First-principles data

Q: What does DFT (r2SCAN) give for a (010) slab of Nb2WMo3 [No. 65] (20.2 Å film)?
A: The work function φ is 4.55 eV.

Q: What does PET-OMat-S (machine-learned potential) give for a (11-20) slab of Hf2CSi [No. 194] (8.1 Å film)?
A: The E_surf is 1.88 J/m2.

Q: What does r²SCAN0 give for Sc3AlN4 [No. 215]?
A: The computed band gap is 4.76 eV.

Task: estimate the hybrid DFT (HSE06) result for a silicon substitutional on oxygen (Si_O) in 2H-ScCuO2 (1 in 16) (remark: doubtful: it includes the strain energy of another functional's geometry).
Answer: ΔE_sub 8.19 eV

Q: What does r²SCAN+rVV10 give for a 2D sheet of ZrSnS4?
A: The electron affinity is 6.29 eV.

Task: estimate the r²SCAN+rVV10 result for a rhenium substitutional on scandium (Re_Sc) in orthorhombic perovskite YScO3 (1 in 8).
Answer: computed width of the largest electronic gap close to EF 2.151 eV and computed HOMO-LUMO gap 0.739 eV
Experimentally, YScO3 (phase not stated) has a band gap of 5.8 eV (film, co-sputtered on Ge).

Q: What does DFT (r2SCAN) give for a neutral Nb vacancy in Rb3NbSeTe3 [R3m] (32-atom cell, from the pure elements)?
A: The E_form is 3.37 eV.

Q: What does PET-MAD-S 1.6 (machine-learned potential) give for the (11-20) surface of CsLaSTe [R3m] (11.2 Å film)?
A: The E_surf is 0.51 J/m2.

Task: estimate the DFT (PBEsol) result for a neutral hydrogen interstitial defect (H_i) in Zn8SeTe7 [No. 156] (48-atom cell, from the pure elements).
Answer: E_form 1.80 eV

Task: estimate the DFT (PBEsol) result for a neutral nickel-on-gallium antisite defect (Ni_Ga) in LaNi3GaB [No. 162] (36-atom cell, from the pure elements) (remark: doubtful).
Answer: E_form 0.21 eV

Q: What does DFT (r2SCAN) give for a neutral P vacancy in Ga2NP [P-4m2] (32-atom cell)?
A: The average displacement of first-nearest-neighbor atoms away from the defect site is -0.175 Å and the maximum host-atom displacement is 0.236 Å.

Q: What does MGGAC give for a neutral aluminum-site vacancy (V_Al) (11-fold site) in Mn2Al5 [No. 166] (28-atom cell)?
A: The mean density of states in a window of roughly ±0.4 eV centred on EF is 0.561 states/eV per atom.

Task: estimate the DFT (r2SCAN) result for a (0001) slab of Mg3YCu3 [No. 176] (10.9 Å film).
Answer: work function φ 3.75 eV

Q: What does DFT (r2SCAN) give for a silicon substitutional on gallium (Si_Ga) (site 2 of 3) in InGaN2 [No. 6] (1 in 6)?
A: The length of lattice vector a is 5.832 Å, the b-axis lattice constant is 3.332 Å, the c is 8.215 Å, the mean dopant-site bond length (CN = 4) is 1.798 Å and the lattice volume change on a per-atom basis is -0.926 %.

Task: estimate the SevenNet-l3i5 (machine-learned potential) result for Ga7Te10 [No. 155].
Answer: formation energy per atom -0.34 eV per atom
Experimentally, Ga7Te10 (R32) has a formation enthalpy of -958 kJ/mol (relying on a tabulated enthalpy of Ga₂Te₃, at 298 K, by the electromotive force method).

Q: What does DFT (r2SCAN) give for a (110) surface slab of RuPt3 (about 10 Å thick ({100} on the underlying cubic axes), with Ni for the outermost Pt) (remark: doubtful)?
A: The work function φ is 4.65 eV.

Task: estimate the DFT (r2SCAN) result for the (110) surface of ScPt2Si [Cmcm] (6.9 Å film).
Answer: mean density of states in a window of roughly ±0.2 eV centred on EF 0.533 states/eV per atom

Task: estimate the hybrid DFT (HSE06) result for AuAlSe2 [No. 122].
Answer: formation energy per atom -0.61 eV per atom

Q: What does r²SCAN+D3(BJ) give for ScPd2AgGa2 [P-3m1]?
A: The formation energy per atom is -0.64 eV per atom.

Task: estimate the DFT (r2SCAN) result for a neutral Cu vacancy (next to 6 Cu and 6 Zn) in NiCu7Zn4 [P-1] (24-atom cell).
Answer: average displacement of first-nearest-neighbor atoms away from the defect site -0.018 Å and maximum host-atom displacement 0.090 Å

Q: What does PBEsol+DMFT give for a gallium substitutional on cobalt (Ga_Co) in MnCoPt6 [No. 123] (1 in 4) (remark: not the ground state)?
A: The largest screened d-shell local moment in the paramagnetic phase is 3.952 μB and the max. d-shell μ_inst is 4.059 μB.

Task: estimate the r²SCAN+D3(BJ) result for a bromine substitutional on sulfur (Br_S) (site 4 of 4) in Ta2CuS4 [No. 156] (1 in 16).
Answer: length of lattice vector a 3.346 Å, c 12.74 Å, average distance from the impurity site to its closest neighbour 2.287 Å and lattice volume change on a per-atom basis 0.895 %

Q: What does DFT (PBEsol) give for Bi substituting for Y (site 2 of 2) in La2Y3ScTe6 [C2/m] (16.7% Bi)?
A: The mean density of states in a window of roughly ±0.4 eV centred on EF is 0.618 states/eV per atom.

Task: estimate the DFT (PBEsol) result for a (100) slab of BaMgBiF [No. 129] (13.9 Å film).
Answer: E_surf 0.61 J/m2